Simulation summary

MoGeSi (space group #99); MACE-MPA-0 (machine-learned potential); cell volume per atom: 14.5 A^3/atom
Rb4Pd3Ni3S8 (space group #5), (001) biaxial strain, ε = +2%; GGA-PBE; ΔE vs. the undeformed cell: 1.808 meV/atom; average in-plane stress (σ_xx + σ_yy)/2 (tensile > 0): 0.568 GPa
CoVO4 (space group Cmmm), +2% biaxial strain in the (100) plane; GGA-PBE; d_max from O to its first coordination shell: 1.959 Å; strain perpendicular to the (100) plane: -0.736 %
low-temperature 4H-SrMnO3; GGA-PBEsol (remark: not the ground state); cell volume per atom: 11.6 A^3/atom [observed: SrMnO3 (P63/mmc): volume 11.64 Å³/atom (diffraction)]
Ta2Nb4C3 (space group #164); r2SCAN meta-GGA; cell volume per atom: 14.1 A^3/atom
Cd2AsBr (space group #160); PET-OMat-S (machine-learned potential); formation enthalpy: -0.39 eV atom⁻¹
LuGa2AlO6 (space group #146); MACE-MPA-0 (machine-learned potential); single-crystal elastic constant C44: 75.77 GPa
HfPtS2Se2 (space group #156); PBE+D3(BJ); formation enthalpy: -0.94 eV atom⁻¹
LaSbTe (space group #129), (110) biaxial strain, ε = -1.6%; GGA-PBE; ΔE vs. the undeformed cell: 6.923 meV/atom; average in-plane stress (σ_xx + σ_yy)/2 (tensile > 0): -2.283 GPa
Ba2SrHf3O9 (space group #123); DFT-LDA (remark: doubtful); hole conductivity effective mass (directional harmonic mean): 1.182 mₑ
NbTiAlC (space group #164); PET-OMAD-S (machine-learned potential); cell volume per atom: 14.0 A^3/atom
Co2PtO4 (space group #74); r2SCAN meta-GGA (remark: not the ground state); total magnetic moment per atom: 0.86 μB/atom
In4AlN5 (space group #12), +2% biaxial strain parallel to (001), zero out-of-plane strain; GGA-PBEsol (remark: doubtful: the gap is so narrow that the bands may be inverted); hole conductivity effective mass (directional harmonic mean): 0.633 mₑ
K2SeBr6 (space group Fm-3m), -1% uniaxial strain along [110]; rSCAN (remark: doubtful); average electron effective mass: 0.35 mₑ
rhombohedral Ba2BiTaO6, (10-10) biaxial strain, ε = -1.5%; GGA-PBEsol; unit-cell edge length c: 14.43 Å; volumetric mass density: 8.181 g/cc; mean NN distance: 2.166 Å; shortest Ta–neighbor distance in the first coordination shell: 1.988 Å; d_max from Ta to its first coordination shell: 1.996 Å; strain perpendicular to the (10-10) plane: 1.518 %
Si3Ge2C3 (space group Cmm2), +0.75% biaxial strain in the (001) plane; mBJ; calculated electronic band gap: 0.24 eV